Calculated properties

formula, space group, case, theory, volume per atom [Å³/atom], expt.
V₂MoO₈, #35, -1% equibiaxial strain in (010), r2SCAN meta-GGA, 13, unstrained V2MoO8 (Cmm2): volume 13.18 Å³/atom (diffraction)
ordered C₃Ge₁.₅Si₂.₅, #160, -, GGA-PBEsol, 13, -
LuBiC₃N₆, #146, +1% equibiaxial strain in (0001), HSE06 hybrid DFT, 17, -
Mg2MoO5, C2, -, GGA-PBEsol, 12, -
CaH2, P4/nmm, -, DFT-LDA, 11, "CaH2 (Pnma): volume 12.23 Å³/atom (293 K, diffraction)"
gamma-TaNO, -, +1.6% equibiaxial strain in (100), GGA-PBEsol, 14, unstrained TaNO (C2/m): volume 13.51 Å³/atom (diffraction)
AuTePSe, #160, -, r2SCAN meta-GGA, 27, -
ordered Hf₀.₅Zr₀.₅Si₂C₃, #8, -, r2SCAN meta-GGA, 12, -
chalcopyrite silver aluminum disulfide, #122, -1% equibiaxial strain in (100), HSE06 hybrid DFT, 21, unstrained AgAlS2 (I-42d): volume 20.80 Å³/atom (diffraction)
LiYbCd, P-6m2, -1.5% uniaxial strain along [11-20], SevenNet-l3i5 (machine-learned potential), 26, -
CaCu2O3, Cmmm, -, MACE-MPA-0 (machine-learned potential), 12, -
MgCdZnHgTe4, Pmm2, -, PET-OMAD-S (machine-learned potential), 32, -